Compound & Space group & Method & Remark & Formation energy from the elements [eV per atom] & measured \\
\hline
BeSe₃TeZn₃ & R3m & PET-OMat-S (machine-learned potential) & - & -0.59 & - \\
Sc6Ir3CuAg2 & Immm & HSE06 & - & -0.77 & - \\
LaO₂Y & R3̄m & r²SCAN & - & -3.14 & - \\
ordered Hg₀.₁₂₅Cd₀.₁₂₅Zn₀.₇₅Se & P4̄2m & PBEsol & - & -0.59 & - \\
CdMgTe₃Zn & Imm2 & r²SCAN & - & -0.72 & - \\
ordered Sn₀.₅Ge₀.₅Te₂ & P4̄2c & OFR2 & doubtful: it includes the strain energy of another functional's geometry & -0.04 & - \\
Ba₂LaO₆Ta & C2/m & WC & - & -3.28 & - \\
Al₂PdY & Cmcm & HSE06 & doubtful: it includes the strain energy of another functional's geometry & -0.93 & - \\
ordered Mo₀.₅W₀.₅S₃ & P4cc & rVV10 & - & -0.46 & - \\
BiIn & P6₃mc & r2SCAN+D3(BJ) & - & -0.04 & - \\
Ga2AlBSb4 & P-42m & PBEsol & - & 0.10 & - \\
ordered W₀.₂₅Mo₀.₇₅Se₂ & P6̄m2 & LDA & doubtful: it includes the strain energy of another functional's geometry & -0.69 & - \\
ordered Hf₀.₅Ti₀.₅O₂ & I4̄m2 & r2SCAN+D3(BJ)-ATM & - & -3.54 & HfTiO4 (orthorhombic alpha-PbO2 type, disordered, Pbcn): formation enthalpy -2034 kJ/mol (powder, 298 K, oxide-melt solution calorimetry with tabulated oxide enthalpies) \\
AsIn₂S₆Sb & Pmn2₁ & PBEsol+D3 & doubtful: it includes the strain energy of another functional's geometry & -0.53 & - \\
C₂GaNiTi₄ & P6̄m2 & r²SCAN & - & -0.73 & - \\
Sc2InAl2N5 & I4mm & r²SCAN & - & -1.26 & - \\
Ag₆In & C2/m & vdW-DF2 & - & 0.01 & - \\
ZnTlAlSeTe3 & P1 & SevenNet-l3i5 (machine-learned potential) & - & -0.41 & - \\
wurtzite-stannite Cu2CdGeS4 & Pmn21 & PBEsol & - & -0.45 & - \\
ordered Cd₀.₇₅Mg₀.₂₅S₀.₇₅Te₀.₂₅ & R3m & PET-OMAD-S (machine-learned potential) & - & -0.71 & - \\
Cr₈N & Fm3̄m & MACE-MPA-0 (machine-learned potential) & - & 0.09 & - \\
AlCu₂Ru & Pmmm & LDA & - & -0.22 & - \\
AgAu₂In & P4/mmm & PET-OMAD-S (machine-learned potential) & - & -0.11 & - \\
CsBaBr3 & I4/mcm & SevenNet-0+D3(BJ) (machine-learned potential) & - & -2.28 & - \\
CaIn₂S₄ & Cccm & PET-OMat-S (machine-learned potential) & - & -0.99 & - \\
A15 BiNb₃ & - & HSE06 & - & -0.13 & - \\
Nb3Ru6In2Ga & Immm & optB88-vdW & doubtful: it includes the strain energy of another functional's geometry & -0.28 & - \\
Ba₂CaPbTe₄ & P2/m & PET-OMat-S (machine-learned potential) & - & -1.39 & - \\
Ni₅Sc & F4̄3m & PET-OMat-S (machine-learned potential) & - & -0.26 & - \\
IrPtSi & P4/nmm & MACE-MPA-0 (machine-learned potential) & - & -0.49 & - \\
ScNb2B4 & Immm & BEEF-vdW & - & -0.82 & - \\
Ru₅Si₄Ti & P4/mmm & r2SCAN+D3(BJ)-ATM & - & -0.73 & - \\